Computed values

At the DFT (PBEsol) level, orthorhombic CaMgIn [No. 62] shows a mean atomic volume of 26.8 Å³ per atom.
According to PET-OMAD-S (machine-learned potential), the (112̄0) face of rhombohedral CaZrP₂ [No. 160] (d_slab = 3.8 Å) has a surface formation energy of 0.95 J/m².
At the r²SCAN+rVV10 level, the (001) surface of SnGe2 [Imma] (6.0 Å film, hydrogen-capped) shows an IP of 4.58 eV.
At the mBEEF level, a neutral Pt vacancy (next to 6 In, 4 Pd and 2 Pt) in PtPdIn [C2/m] (36-atom cell) shows a mean density of states in a window of roughly ±0.4 eV centred on E_F of 0.371 states/eV per atom.
According to r2SCAN meta-GGA, tetragonal Cs₂CuMnI₆ [No. 139] has a mean atomic volume of 39.9 Å³ per atom.
According to r2SCAN meta-GGA, the (0001) face of rhombohedral Ba₈Sr₆Ir [No. 148] (d_slab = 14.1 Å) has a calculated band gap E_g of 0.00 eV.
According to DFT (PBEsol), rhombohedral Sr₃CaMgIn₃ [No. 160] has a longitudinal sound velocity v_l (polycrystalline) of 3.525 km s⁻¹, a polycrystalline transverse sound velocity of 2.056 km s⁻¹ and a θ_D^el of 215.3 K.
At the r2SCAN meta-GGA level, Co substituting for Ni in PtNi3 [P63/mmc] (1 in 18) shows a ΔE_sub of -0.03 eV.
At the r2SCAN meta-GGA level, Rh4CoAl5 [P4/mmm] shows a lattice constant a of 2.959 Å, a unit-cell edge length c of 14.69 Å, a mass density of 7.819 g/cm^3, an average nearest-neighbour interatomic distance of 2.541 Å and a min. internuclear distance of 2.486 Å.
According to HSE06 hybrid DFT, a neutral P vacancy (next to 1 Ga and 3 In) in In2GaAlP4 [Pc] (32-atom cell, from the pure elements) has a defect formation energy of 2.61 eV.
At the rev-vdW-DF2 level, a 2D form of monoclinic ZrTeSe₄ [No. 10] (thickness of 2 layers) shows a calculated minimum direct energy gap of 0.978 eV.
At the DFT (PBEsol) level, the (100) surface of BaCaZnBi2 [Cmc21] (4.8 Å film) shows a surface formation energy of 0.64 J/m².
At the GFN1-xTB (tight binding) level, a neutral Ge vacancy (site 4 of 14) in Ge7Si [Pm] (32-atom cell) shows a calculated occupied-unoccupied gap of 0.000 eV.
At the DFT (PBEsol) level, a (001) film of Hf2IrPd (about 9 Å thick (on the ordered crystal's own axes)) shows a mean density of states in a window of roughly ±0.2 eV centred on E_F of 0.682 states/eV per atom.
At the optPBE-vdW level, a slab model of the (100) surface of CaCuAl (approximately 14 Å thick, indexed in the ordered unit cell, with Pt on the outermost Cu sites) (remark: doubtful) shows a mean density of states in a window of roughly ±0.2 eV centred on E_F of 0.556 states/eV per atom.
According to DFT (PBEsol), the (11-20) surface of NiTeS2 [R-3m] (6.8 Å film) has a vacuum work function of 5.16 eV.
According to r2SCAN meta-GGA, the (110) face of orthorhombic CoPt₃ [No. 47] (d_slab = 8.8 Å) has a mean density of states in a window of roughly ±0.2 eV centred on E_F of 0.949 states/eV per atom, a spin polarization near the Fermi level of -30.53 % and a largest local magnetic moment (spin contribution) of 2.299 μ_B.
At the r2SCAN meta-GGA level, the V_Pt⁰ defect (site 1 of 2) in tetragonal Y₄RuPt₃ [No. 123] (32-atom simulation cell) (remark: doubtful: the cell, or its vacuum, may be too small for this result) shows a maximum atomic displacement in the host lattice of 0.068 Å.
At the DFT (PBEsol) level, L10 CoPt [No. 123] shows a net spin moment of 1.10 μ_B/atom. Experimentally, CoPt (P4/mmm) has a net moment of 1.2 μB/atom.
At the r2SCAN meta-GGA level, V substituting for Nb (site 3 of 6) in HfNb6MoN8 [Pmm2] (1 in 12) shows a lattice constant a of 2.962 Å, a b-axis lattice constant of 5.558 Å, a unit-cell edge length c of 10.26 Å, a mean dopant-site bond length (CN = 6) of 2.158 Å and a relative change in mean atomic volume of -1.179 %.
According to DFT (PBEsol), orthorhombic InAl₂Ga₂Sb₅ [No. 44] has an E_onset (α = 10 μm⁻¹) of 1.498 eV, a reflectance at 589 nm of 43.78 %, a n(589 nm) of 4.249, an absorption index k at 589 nm of 1.636, a n(193 nm) of 0.695 and an absorption index k at 193 nm of 2.125.
According to r2SCAN meta-GGA, tetragonal Zn₅SSe₄ [No. 82] has a compression modulus of 68 GPa.
At the HISS level, the (100) face of tetragonal Tl₂MnSnTe₄ [No. 121] (d_slab = 12.6 Å) (remark: not the ground state) shows an electron affinity of 4.62 eV.
According to DFT (PBEsol), the Mn_Co defect (site 3 of 3) in rhombohedral IrCo₇Si₈ [No. 146] (1 out of 14) has a mean density of states in a window of roughly ±0.4 eV centred on E_F of 0.530 states/eV per atom.